LiSmO2 (P4/mmm) / r²SCAN (remark: 4f levels left out) / calculated E<sub>gap</sub> 1.09 eV
ordered CsSe<sub>0.25</sub>S<sub>0.75</sub> (Pmm2) / HSE06 / calculated E<sub>gap</sub> 2.48 eV
K<sub>2</sub>Ga<sub>3</sub> (I4/mmm) / r²SCAN / calculated E<sub>gap</sub> 0.54 eV
CaScO3 (Pnma) / r²SCAN / calculated E<sub>gap</sub> 0.55 eV
Ba<sub>2</sub>RhZn<sub>3</sub> (P6<sub>3</sub>/mmc) / r²SCAN / calculated E<sub>gap</sub> 0.00 eV
Li2SrAs2 (I4/mmm) / HSEsol / calculated E<sub>gap</sub> 0.16 eV
KBaGaTe<sub>5</sub> (I4/mcm) / HSE06 / calculated E<sub>gap</sub> 0.89 eV
TbTe<sub>3</sub> (Cmcm) / r2SCAN+rVV10 (remark: 4f levels left out) / calculated E<sub>gap</sub> 0.00 eV
K<sub>3</sub>AgO<sub>2</sub> (R-3c) / r2SCAN+rVV10 / calculated E<sub>gap</sub> 2.54 eV
Cs<sub>4</sub>Au<sub>3</sub>PH<sub>2</sub> (Amm2) / r2SCAN+rVV10 / calculated E<sub>gap</sub> 1.40 eV
TlCu<sub>3</sub>S<sub>2</sub> (P-3m1) / HSEsol / calculated E<sub>gap</sub> 1.64 eV
BaLaScO4 (Aem2) / PBE / calculated E<sub>gap</sub> 3.62 eV
Sr<sub>2</sub>MgOsO<sub>6</sub> (I4/m) / HSE06 / calculated E<sub>gap</sub> 0.96 eV
Rb<sub>2</sub>CuScCl<sub>6</sub> (Fm-3m) / HSE06 / calculated E<sub>gap</sub> 3.70 eV
LiLuZrPt (F-43m) / r²SCAN / calculated E<sub>gap</sub> 0.00 eV
delafossite CuFeO2 (R-3m) / HSE06 / calculated E<sub>gap</sub> 1.93 eV; vs observed: band gap 1.15 eV (optical)
Bi2InTe3Cl3 (R-3) / HSE06 / calculated E<sub>gap</sub> 2.25 eV
Cs<sub>4</sub>Sn<sub>3</sub>Br<sub>12</sub> (R3m) / r2SCAN+rVV10 / calculated E<sub>gap</sub> 0.70 eV
VTc (Pm-3m) / r²SCAN / calculated E<sub>gap</sub> 0.00 eV
Na<sub>2</sub>PdS<sub>6</sub> (I4/m) / r2SCAN+rVV10 / calculated E<sub>gap</sub> 1.08 eV
TlHg<sub>2</sub>SbTe<sub>4</sub> (R-3m) / HSE06 / calculated E<sub>gap</sub> 0.45 eV
RbBBrF3 (Pmn21) / DD-r2SCANH with spin-orbit coupling / calculated E<sub>gap</sub> 9.19 eV
AuP (Imma) / HSE06 / calculated E<sub>gap</sub> 1.14 eV
SrHfN2 (P4/nmm) / HSE06 / calculated E<sub>gap</sub> 2.65 eV
NaBa4B3N6 (Im-3m) / HSE06 / calculated E<sub>gap</sub> 3.21 eV
Mn<sub>2</sub>Ni<sub>6</sub>H (P-3m1) / r²SCAN / calculated E<sub>gap</sub> 0.00 eV
K4NaAl5Te10 (I-4) / HSEsol / calculated E<sub>gap</sub> 2.92 eV
Li<sub>2</sub>BeO<sub>2</sub> (Ibam) / HSE06 / calculated E<sub>gap</sub> 8.15 eV
LiTc (P-6m2) / r²SCAN / calculated E<sub>gap</sub> 0.00 eV
LiMgAlF<sub>6</sub> (P4<sub>2</sub>nm) / HSE06 / calculated E<sub>gap</sub> 10.00 eV
BiTaO4 (C2/c) / DD-r2SCANH with spin-orbit coupling / calculated E<sub>gap</sub> 4.12 eV; vs observed: BiTaO4 (P-1): band gap 2.77 eV (powder, UV-visible diffuse reflectance)
K3Lu3Pt2S10 (Cm) / r2SCAN+rVV10 / calculated E<sub>gap</sub> 1.48 eV